{"formula": "In₃Ag₅O₄", "sg": "C2/m, no. 12", "xc": "MACE-MPA-0 (machine-learned potential)", "B0 [GPa]": 32}
{"formula": "BaAl₂HfO₆", "sg": "P4/mmm, no. 123", "xc": "PBEsol", "average volume per atom [A^3/atom]": 10.3}
{"formula": "Co₂CuAl₂", "sg": "I4/mmm, no. 139", "xc": "LDA", "net spin moment [μ_B/atom]": 0.47}
{"formula": "BiSb₅Te₉", "case": "2D sheet, +2% uniaxial strain in its plane, at right angles to a shortest lattice vector", "xc": "PBE", "hole conductivity effective mass (directional harmonic mean) [m₀]": 0.886, "strain energy Es [meV per atom]": 2.173, "uniaxial membrane stress (negative in compression) [N/m]": 1.066}
{"formula": "Fe₃Co₃Ni₄", "sg": "P4mm, no. 99", "xc": "MEAM (force field)", "average volume per atom [A^3/atom]": 11.3}
{"formula": "WHfSe₄", "sg": "P3m1, no. 156", "xc": "r²SCAN+rVV10", "mean density of states in a window of roughly ±0.2 eV centred on EF [states/eV per atom]": 0.275}
{"formula": "Nb₂Se₃Te", "sg": "P3m1, no. 156", "xc": "PBE+D3(BJ)", "mean density of states in a window of roughly ±0.2 eV centred on EF [states/eV per atom]": 0.878}
{"formula": "BiSb3SeTe5", "sg": "Cm", "case": "-3% biaxial strain in the (100) plane", "xc": "SevenNet-0+D3(BJ) (machine-learned potential)", "strain energy Es [meV per atom]": 9.319, "average in-plane stress (tensile positive) [GPa]": -1.614}
{"formula": "MnCoSn2O6", "sg": "R3", "case": "-2.4% biaxial strain in the (0001) plane", "xc": "PBEsol", "strain component in the direction normal to (0001) [%]": 2.692}
{"formula": "Li₂SiWO₆", "sg": "P4/m, no. 83", "xc": "r²SCAN", "calculated Eg [eV]": 1.98}
{"formula": "HfTaNb₂N₄", "sg": "P3m1, no. 156", "xc": "PBEsol", "mean density of states in a window of roughly ±0.2 eV centred on EF [states/eV per atom]": 0.183}
{"formula": "Ge3Si3C", "sg": "Cm", "xc": "PET-MAD-S 1.6 (machine-learned potential)", "GH [GPa]": 62.51, "Young's modulus (Voigt–Reuss–Hill average) [GPa]": 154.0}
{"formula": "defect chalcopyrite CdGa2Te4", "sg": "I-4", "case": "+1% biaxial strain in the (100) plane", "xc": "PBEsol", "average volume per atom [A^3/atom]": 31.7, "measured": "unstrained CdGa2Te4 (I-4): volume = 31.32 Å³/atom (diffraction)"}
{"formula": "Al₆P₂NAs₃", "sg": "P31m, no. 157", "xc": "MACE-MPA-0 (machine-learned potential)", "formation energy per atom [eV/atom]": -0.58}
{"formula": "CaZn2P2", "sg": "P-3m1", "xc": "PBEsol", "remark": "doubtful", "mean electronic dielectric constant ε∞": 11.37, "n∞ (orientational average)": 3.372}
{"formula": "ScTaP₂", "sg": "P-3m1, no. 164", "case": "+3% biaxial strain in the (0001) plane", "xc": "PBEsol", "strain component in the direction normal to (0001) [%]": -2.431}